Computed values

Calculations on LaSi2 (space group P63mc) with SOGGA yield a volume of 22.2 Å³/atom. With r2SCAN, we obtain for Mg2C3 (space group Pnnm) (-3.6% biaxial strain in the (001) plane) a volume of 12.1 Å³/atom. Calculations on NbPt2 (space group Immm) (+0.8% biaxial strain in the (001) plane) with HSE06 yield a density of states within about 0.2 eV of the Fermi level of 0.434 states/eV per atom, a mean Fermi velocity of 7.680 10⁵ m/s, an energy relative to the unstrained cell of 3.143 meV/atom and a mean in-plane stress, positive in tension of 3.942 GPa. With RPA@r2SCAN, we obtain for Ag2MgSiO4 (space group C2/m) a formation energy of -1.90 eV/atom. With PBEsol, we obtain for NbVRh4Sn2 (space group Cmmm) (remark: not the ground state) a bulk modulus of 215 GPa. With PBEsol, we obtain for Pd6CuAu2Zn3 (space group Cmmm) (at 10 GPa) a density of states within about 0.4 eV of the Fermi level of 0.284 states/eV per atom. With r2SCAN, we obtain for SrCuSi3 (space group I4mm) a volume of 17.9 Å³/atom. Calculations on Pb3MgSe2Te2 (space group R3m) with PBEsol (remark: doubtful) yield a lattice thermal conductivity across the c axis at 300 K of 0.803 W/(m K). Calculations on La2O3 (space group P-3m1) (at 8 GPa) with HSE06 yield a computed band gap of 5.30 eV. When La2O3 (P-3m1) at ambient pressure is measured, the band gap is 5.5 eV. Calculations on PdNiAuIn (space group Pmmm) with rev-vdW-DF2 yield a lowest optical phonon at the zone centre (negative if imaginary) of 85.66 cm⁻¹. Calculations on ZrTiSb (space group P4/nmm) with PBEsol+DMFT yield a largest lasting moment of a d shell in the paramagnet of 0.298 μB, a largest instantaneous moment of a d shell of 1.685 μB and a mass enhancement of the quasiparticles of 1.249. Calculations on LuSbI6 (space group C2) with rVV10 (remark: without LO-TO splitting) yield a highest zone-center phonon of 152 cm-1. With r2SCAN+D3(BJ), we obtain for chalcostibite CuSbS2 (uniaxial [100] strain of +3.6%) an energy relative to the unstrained cell of 8.229 meV/atom and a uniaxial stress, positive in tension of 3.534 GPa. With optB86b-vdW, we obtain for Rh5Cd (space group P4/mmm) (+2.4% uniaxial strain along [110]) a density of states within about 0.2 eV of the Fermi level of 1.373 states/eV per atom. With PBEsol, we obtain for InB4As5 (space group Imm2) a density of states within about 0.4 eV of the Fermi level of 0.099 states/eV per atom and a highest zone-centre vibration of the computed cell of 666.3 cm⁻¹. Calculations on NiAuTe (space group P4/nmm) with MACE-MPA-0 (machine-learned potential) yield a volume of 19.2 Å³/atom. With PET-OMat-S (machine-learned potential), we obtain for beta-TeO3 (biaxial ε∥ = +2.4%, (0001) plane) a volume of 12.6 Å³/atom. In the lab, unstrained TeO3 (R-3c) shows a volume of 11.35 Å³/atom (diffraction). Calculations on Cr3VCN (space group Imm2) with PBEsol yield a volume of 9.7 Å³/atom. Calculations on LuPt (space group Cmcm) with rev-vdW-DF2 yield a volume of 20.7 Å³/atom. Calculations on MgNi2In (space group P63/mmc) with r2SCAN yield a volume of 15.0 Å³/atom. Calculations on NbPd2 (space group Cmcm) (with the lattice vectors of NbNi2) with HSE06 yield a density of states within about 0.2 eV of the Fermi level of 0.550 states/eV per atom. Calculations on CaPtSiN (space group P4/nmm) with PET-OMAD-S (machine-learned potential) yield a volume of 15.7 Å³/atom. With MS-PBEl, we obtain for AgZr3 (space group P-6m2) a computed band gap of 0.00 eV. Calculations on LiAg3TiSe3S (space group R3m) with SevenNet-0+D3(BJ) (machine-learned potential) yield a formation energy of -0.58 eV/atom.